As_Sn in ordered Ge0.5SiSn0.5C in I-4m2 (site fraction 1/5) was studied in revTPSS, where its average DOS within approximately ±0.4 eV of the Fermi level equals 0.118 states/eV per atom.
GeAs3 in Im-3m was studied in MACE-MPA-0 (machine-learned potential), where its average volume per atom equals 20.2 A^3/atom.
Within RPBE, PtNi3 in C2/c is found to have an average DOS within approximately ±0.2 eV of the Fermi level of 1.571 states/eV per atom, a spin polarization near EF of -74.17 % and a maximum site-projected spin moment of 0.715 μ_B.
Neutral Cu_i in TaCl2I2 in Immm (simulation box of 30 atoms) was studied in r²SCAN+D3(BJ), where its calculated largest eigenvalue gap in the neighborhood of the Fermi level equals 0.955 eV and its calculated occupied-unoccupied gap equals 0.148 eV.
Within PBE, ordered AlP0.2As0.6Sb0.2 (010) in Imm2 (8.2 Å thick layer) is found to have an IP of 4.98 eV.
Experimentally, GaP0.25As0.75 (alloy, F-43m) has a band gap of 1.72 eV (film, photoluminescence). Within PBE, ordered GaP0.25As0.75 (010) in Cm (4.0 Å thick layer) is found to have a calculated energy gap of 1.61 eV.
MoGeSi (100) in Cmmm (9.3 Å thick layer) was studied in PET-MAD-S 1.6 (machine-learned potential), where its surface energy σ equals 1.81 J m-2.
germanium-III was studied in HSE06@PBE, where its calculated energy gap equals 0.84 eV.